Computed values

When ZrNbN2 (#187) (under biaxial strain of +0.5% in the (0001) plane) is calculated with r2SCAN, the volume is 12 Å³/atom.
In the lab, unstrained Si3N4 (P63/m) shows a volume of 10.39 Å³/atom (200 K, diffraction). We ran MACE-MPA-0 (machine-learned potential) on willemite-II Si3N4 (under biaxial strain of +3% in the (111) plane) and found that its volume is 10 Å³/atom.
When HfNbC2 (#123) (under biaxial strain of +0.8% in the (100) plane) is calculated with r2SCAN, the volume is 12 Å³/atom.
When CuAgCl2 (#115) (pressurized to 2 GPa) is calculated with MACE-MPA-0 (machine-learned potential) (remark: doubtful: it relaxed to a cell whose proportions differ from the given one's by over 8%), the volume is 23 Å³/atom.
When ScF3 (Pm-3m) is measured, the volume is 16.15 Å³/atom (300 K, diffraction). When cubic ScF3 is calculated with revPBE, the volume is 17 Å³/atom.
We ran PET-OMAD-S (machine-learned potential) on GaAl2N3 (#156) and found that its volume is 11 Å³/atom.
When WTi2VO8 (C222) (+1.2% uniaxial strain along [010]) is calculated with SevenNet-0 (machine-learned potential) (remark: doubtful: it relaxed to a cell whose proportions differ from the given one's by over 8%), the volume is 12 Å³/atom.
In the lab, P (Cmce) shows a volume of 19.03 Å³/atom (293 K, diffraction). When P (#64) is calculated with PBE+D3(BJ), the volume is 18 Å³/atom.
As measured, unstrained CuI (F-43m) has a volume of 27.74 Å³/atom (diffraction). When CuI (#156) (under biaxial strain of +2% in the (0001) plane) is calculated with r2SCAN+D3(BJ), the volume is 27 Å³/atom.
We ran PBEsol on SbTe (#164) and found that its volume is 31 Å³/atom.
When SnZnTiTe4 (R3m) is calculated with rVV10, the volume is 31 Å³/atom.
We ran PBEsol on NbV3O8 (#10) and found that its volume is 10 Å³/atom.